Computed values

Calculations on In3GaSe3S (space group P3m1) (-1.5% biaxial strain in the (0001) plane) with PBE+D3(BJ) yield an electron band mass of 0.11 m_e. With DFT (PBEsol), we obtain for Ga2Al2PAs3 (space group Cm) (-1% uniaxial strain along [100]) an electron band mass of 0.09 m_e. With MACE-MPA-0 (machine-learned potential), we obtain for a 2D sheet of NbReS₄ a minimum optical phonon frequency ω_min at the Γ point (imaginary modes negative) of 109.8 cm^-1. With GW (G0W0 from PBE), we obtain for HfZrO4 (space group P-4m2) a computed bandgap of 5.9 eV. With DFT (PBEsol), we obtain for ordered Hf₀.₅Ti₀.₅VSi₂ (space group Pm) (+1.5% shear deformation between [100] and [010]) a mean nearest-neighbour (NN) spacing of 2.450 Å, a minimum first-shell coordination distance d_min of Ti of 2.570 Å and a maximum distance from Ti to its first-shell neighbors of 2.800 Å. Calculations on TaMoGeSi₃ (space group Amm2) (ε_biax = -1.5% in the (001) plane) with PET-OMAD-S (machine-learned potential) yield an average volume per atom of 14 Å³/atom. In the lab, CaFCl (P4/nmm) at ambient pressure shows a volume of 17.23 Å³/atom (diffraction). Calculations on rorisite (CaFCl) (external pressure of 2.5 GPa) with PET-OMat-S+D3(BJ) (machine-learned potential) yield an average volume per atom of 16 Å³/atom. With DFT (r2SCAN), we obtain for PtHg2 (space group P4/mmm) (remark: without LO-TO splitting) a highest Γ-point phonon frequency of 159 cm^-1. With DFT (r2SCAN), we obtain for Ti2HgO2 (space group P4mm) (remark: doubtful: it relaxed to a cell whose proportions differ from the given one's by over 8%) a formation energy from the elements of -1.7 eV/atom. With PET-OMAD-S (machine-learned potential), we obtain for Hf₂AgCd (space group P4mm) an elastic modulus C44 of 65.32 GPa, a ν (Hill average) of 0.307, an aggregate compressional wave velocity VP of 3.583 km/s, a vt (polycrystal) of 1.892 km/s and a Debye temperature from elastic constants of 232.6 K. Calculations on wurtzite ZnTe (space group P6₃mc) with DFT (PBEsol) yield an elastic modulus C33 of 98.68 GPa and an elastic modulus C44 of 19.53 GPa. With PET-OMat-S (machine-learned potential), we obtain for Th₂Pd (space group I4/mcm) (remark: without LO-TO splitting) a highest Γ-point phonon frequency of 142 cm^-1. Calculations on a 2D sheet of GeSe (-3% equibiaxial in-plane strain) with PET-OMat-S (machine-learned potential) (remark: without LO-TO splitting) yield a highest Γ-point phonon frequency of 224 cm^-1. With DFT (PBE), we obtain for a 2D sheet of ordered MoSe₀.₅S₁.₅ (uniaxial strain of +0.8% parallel to the shortest primitive vector) a valence band maximum below the vacuum level of 5.7 eV. With GW (G0W0 from PBE), we obtain for ordered Na₀.₅Li₀.₅Cl₀.₅Br₀.₅ (space group R3m) (external pressure of 0.5 GPa) a computed minimum direct band gap of 7.056 eV. With WC, we obtain for Ge6SeTe5 (space group Cm) a computed bandgap of 0.4 eV. Experiment gives NaTaO3 (perovskite, Pnma) a band gap of 4.0 eV (approximate). With HSE06@PBE, we obtain for NaTaO₃ (space group R-3) a computed minimum direct band gap of 6.662 eV. With DFT (r2SCAN), we obtain for YPbPS (space group P4/mmm) (ε_biax = +1.2% in the (001) plane) an average volume per atom of 25 Å³/atom. With PET-MAD-S 1.6 (machine-learned potential), we obtain for TiNiAl₂ (space group Pmc2₁) (ε_biax = +2% in the (100) plane) an average volume per atom of 15 Å³/atom. Calculations on WS2 (space group P63/mmc) (+1.5% biaxial strain in the (0001) plane) with PBE+D3(BJ) yield a lattice strain perpendicular to the (0001) planes of -0.474 %. With PET-OMat-S (machine-learned potential), we obtain for PtNi2CuAl2 (space group P4mm) an average volume per atom of 13 Å³/atom. With PET-MAD-S 1.6+D3(BJ) (machine-learned potential), we obtain for a 2D sheet of BiSbS₃ (remark: without LO-TO splitting) a highest Γ-point phonon frequency of 274 cm^-1. Calculations on GaTa (space group Cmmm) with DFT (r2SCAN) (remark: without LO-TO splitting) yield a highest Γ-point phonon frequency of 235 cm^-1. With DFT (r2SCAN), we obtain for AlB2-type YB₂ (space group P6/mmm) a bulk modulus B of 167 GPa.